CdSnTeO6 (P312) by WC -> computed direct gap Eg,dir 1.885 eV
cubic LiYPdSi (F-43m) by PBEsol -> computed direct gap Eg,dir 1.056 eV
orthorhombic lanthanum yttrium oxide by rev-vdW-DF2 -> computed direct gap Eg,dir 4.433 eV
monoclinic chlorofluoromethane (CH2ClF) (P21), at 4 GPa by HSE06+D3 -> computed direct gap Eg,dir 8.159 eV
rhombohedral ordered Ba2NBr0.5I0.5 (R-3m) by SCAN -> computed direct gap Eg,dir 1.308 eV
tetragonal silver aluminum selenide (AgAlSe2) (P-4m2) by B1WC -> computed direct gap Eg,dir 1.747 eV; vs experiment: AgAlSe2 (I-42d): band gap = 2.55 eV
wurtzite boron nitride, -0.5% biaxial strain in the (11-20) plane by r2SCAN+D3(BJ) -> computed direct gap Eg,dir 9.013 eV; vs experiment: BN (hexagonal (h-BN), P63/mmc): smallest direct gap = 6.4 eV (film, 300 K, photocurrent spectroscopy)
zinc aluminate spinel, -1.5% biaxial strain in the (001) plane, other dimensions held by HSE06 -> computed direct gap Eg,dir 6.240 eV
BiInO3 (Cm) by HSEsol -> computed direct gap Eg,dir 4.525 eV
trigonal Se (P3121) by LDA (remark: doubtful: it relaxed to a cell whose proportions differ from the given one's by over 8%) -> computed direct gap Eg,dir 0.225 eV; vs experiment: smallest direct gap = 1.95 eV (at an unstated temperature)
BaSn3Te4 (Cmmm), on the lattice of BaPb3Te4 by HSE06 -> computed direct gap Eg,dir 0.836 eV
Li2CdGeSe4 (I-42m) by HSE06 -> computed direct gap Eg,dir 2.124 eV; vs experiment: Li2CdGeSe4 (Pna21): band gap = 2.5 eV (powder, diffuse reflectance)
orthorhombic RbInSe (Cmcm) by HISS -> computed direct gap Eg,dir 0.640 eV, hole effective mass (harmonic mean over directions) 0.126 m_0
rhombohedral GaAlS3 (R3c) by PBEsol -> computed direct gap Eg,dir 1.758 eV
orthorhombic ScMoN3 (Cmcm) by M06-SX -> computed direct gap Eg,dir 1.826 eV
RbBe2BO3F2 (R32) by M06-SX -> computed direct gap Eg,dir 8.377 eV; vs experiment: optical gap = 7.75 eV (UV absorption edge)
tetragonal Sr2ZnTe2F2 (P-4m2), +1.2% biaxial strain in the (100) plane by HSE06 -> computed direct gap Eg,dir 2.526 eV
monoclinic ordered Mg0.75Zn0.25O (C2/m) by LDA -> computed direct gap Eg,dir 3.732 eV
orthorhombic GeTiO4 (Cmmm) by MS2 -> computed direct gap Eg,dir 1.673 eV
BaCaTe2 (R3m) by LDA -> computed direct gap Eg,dir 1.887 eV
orthorhombic KGaH2 (Cmcm) by r2SCAN -> computed direct gap Eg,dir 1.466 eV
tetragonal SnSi2 (I41/amd), -0.75% biaxial strain in the (001) plane by MN15-L -> computed direct gap Eg,dir 0.451 eV
tetragonal CsZnTlF4 (I4mm), +3% uniaxial strain along [001] by PBEsol -> computed direct gap Eg,dir 4.328 eV
orthorhombic ordered Sr0.25Ca0.75Te0.5S0.5 (Cmmm), +1.5% biaxial strain in the (001) plane, other dimensions held by WC -> computed direct gap Eg,dir 1.791 eV